Computed values

r2SCAN run on RbFeSe2 (I-4m2) finished: largest atom-resolved magnetic moment = 3.48 μ_B, magnetic polarization J = 0.00 T, energy of the lowest non-ferromagnetic order relative to the ferromagnetic state = -408 meV per magnetic atom [expt.: RbFeSe2 (C2/c): ordered moment 2.66 μB (powder, for Fe, neutron diffraction)]
r2SCAN+rVV10 run on Sr2TeBr2 (P-3m1) finished: calculated direct band gap = 3.74 eV
r2SCAN+rVV10 run on potassium metathioborate (C2/c) finished: ρ = 2.20 g/cm³, decomposition energy ΔEd (compound minus competing phases) = 53 meV per atom, atomization energy per atom = 4.31 eV per atom
the learned potential PET-MAD, at its own relaxed structure and not DFT's run on Sb3O4I (Immm) finished: volume V from ML-potential-only geometry optimization = 20.30 Å^3/atom, MLIP formation energy of the MLIP-relaxed structure = -1.196 eV per atom, ML-potential energy above competing phases at the potential's own optimised structure = 46 meV per atom